InNi2AgAu in #160 / MACE-MPA-0 (machine-learned potential) / Hill-averaged shear modulus GH: 23.38 GPa / VRH-averaged elastic modulus E: 65.07 GPa / C11: 124.0 GPa / C12: 87.68 GPa / C13: 77.64 GPa / C33: 168.6 GPa
In2ZnGeO6 in #164 / HSE06+D3(BJ) / calculated Eg (direct): 0.532 eV
GeSc2S2Te2 in #44 / r2SCAN+rVV10 / formation enthalpy: -1.21 eV per atom
Pd2SmCaAs2 in #164 / WC / near-Fermi-level density of states (DOS, window half-width ≈ 0.2 eV): 1.369 states/eV per atom / spin polarisation of the electronic states near the Fermi level: 72.63 % / largest single-site spin moment (m_max): 5.438 Bohr magnetons
C13H6S12 in P-1, at 0.5 GPa / r2SCAN+D4 / electron effective mass m*: 2.18 m₀
GaNa4Cl5 in #12 / PET-OMat-S (machine-learned potential) / Hill-averaged shear modulus GH: 12.20 GPa / VRH-averaged elastic modulus E: 30.97 GPa / Hill-averaged Poisson ratio: 0.270 / longitudinal wave velocity of the polycrystalline aggregate: 4.084 km/s / polycrystalline transverse sound velocity: 2.294 km/s / elastic Debye temperature θD: 262.5 K
Rb2Sn2PBi in #156 / DFT-r2SCAN / compression modulus: 25 GPa
cadmium tin phosphide chalcopyrite, biaxially strained by +2% in the (100) plane / PET-OMat-S (machine-learned potential) / strain energy: 5.094 meV/atom / mean in-plane stress (negative in compression): 1.492 GPa
GaPd5Zr in #123, uniaxial strain ∥ [001]: +2% / DFT (LDA) / near-Fermi-level density of states (DOS, window half-width ≈ 0.2 eV): 0.187 states/eV per atom
Al2GaIn3Sb6 in #21 / AM05 (remark: doubtful: the gap is so narrow that the bands may be inverted) / electron effective mass m*: 0.02 m₀
WSi in #129 / MACE-MPA-0 (machine-learned potential) / Hill-averaged shear modulus GH: 169.1 GPa / VRH-averaged elastic modulus E: 425.1 GPa / C11: 518.5 GPa / C12: 216.1 GPa / C13: 186.5 GPa / C33: 427.8 GPa
Y2AuCu in Pmc21 / DFT-HSE06 / near-Fermi-level density of states (DOS, window half-width ≈ 0.2 eV): 0.539 states/eV per atom
NbSn2Se2S4 in C2/m / HSEsol / near-Fermi-level density of states (DOS, window half-width ≈ 0.2 eV): 0.168 states/eV per atom
NiFe2 in #164, biaxially strained by -3% in the (11-20) plane / DFT-PBEsol / net magnetic moment μ: 1.69 μ_B/atom
VGe2 in I4/mmm / OFR2 / formation enthalpy: -0.10 eV per atom
Ga2Mn2Y in #139 / DFT-HSE06 (remark: not the ground state; doubtful: it includes the strain energy of another functional's geometry) / formation enthalpy: -0.23 eV per atom
Zn4Zr3Si2 in #189 / DFT-r2SCAN / near-Fermi-level density of states (DOS, window half-width ≈ 0.2 eV): 0.641 states/eV per atom / Hill-averaged shear modulus GH: 47.59 GPa / VRH-averaged elastic modulus E: 126.8 GPa / C11: 153.2 GPa / C12: 100.5 GPa / C13: 113.6 GPa
CrBa3N3 in #63 / MACE-MPA-0 (machine-learned potential) / mean atomic volume: 21.9 Å3/atom
NiSc5 in #12, at a pressure of 4 GPa / MS-B86bl / near-Fermi-level density of states (DOS, window half-width ≈ 0.2 eV): 1.225 states/eV per atom
GeHfO3 in Pm-3m / DFT (LDA) / calculated Eg (direct): 1.861 eV
Al2V3HfC2 in #156 / BLYP (remark: doubtful: it includes the strain energy of another functional's geometry) / formation enthalpy: -0.55 eV per atom
ordered Rb0.75K0.25Na0.5Li0.5Te in #42 / PET-OMat-S (machine-learned potential) / formation enthalpy: -1.03 eV per atom
hcp Ta in P63/mmc / optB88-vdW (remark: doubtful) / mean Fermi velocity ⟨vF⟩: 4.519 10⁵ m/s
KRuO3 in R-3, +1.5% biaxial strain in the (0001) plane / MACE-MPA-0 (machine-learned potential) / mean atomic volume: 15.6 Å3/atom
AlCuCoRu in #99, under +4.5% shear between [001] and [110] / HSE12s / calculated band-gap energy: 0.00 eV
Al2Ru in #63 / HISS / near-Fermi-level density of states (DOS, window half-width ≈ 0.2 eV): 0.219 states/eV per atom / Hill-averaged shear modulus GH: 102.2 GPa / VRH-averaged elastic modulus E: 260.5 GPa / total-energy difference E − E_Fddd: 85.63 meV/atom / Hill-averaged Poisson ratio: 0.274 / longitudinal wave velocity of the polycrystalline aggregate: 7.186 km/s
SnCo in #221 / vdW-DF-cx / near-Fermi-level density of states (DOS, window half-width ≈ 0.2 eV): 1.019 states/eV per atom / mean Fermi velocity ⟨vF⟩: 2.385 10⁵ m/s / spin polarisation of the electronic states near the Fermi level: -59.56 % / largest single-site spin moment (m_max): 0.588 Bohr magnetons
C6Al2Cl10N2S4 in #2, uniaxial strain ∥ [001]: -2% / r2SCAN+D4 (remark: doubtful) / reciprocal of the direction-averaged inverse hole effective mass: 2.632 m₀
tellurium in #221, at a pressure of 1.5 GPa / DFT-r2SCAN / mean atomic volume: 31.6 Å3/atom; vs measured: Te (P3121) at ambient pressure: volume = 33.99 Å³/atom (diffraction)
CoZr4N5 in I4/m / r2SCAN+rVV10 (remark: not the ground state) / near-Fermi-level density of states (DOS, window half-width ≈ 0.2 eV): 0.224 states/eV per atom / spin polarisation of the electronic states near the Fermi level: 0.60 % / largest single-site spin moment (m_max): 2.126 Bohr magnetons
Al5N3PAs in C2221 / DFT-r2SCAN / mean atomic volume: 14.0 Å3/atom
Nb2La2PbO9 in #139, constrained to the BaLa2Nb2O9 lattice / DFT-PBEsol / electron effective mass m*: 0.44 m₀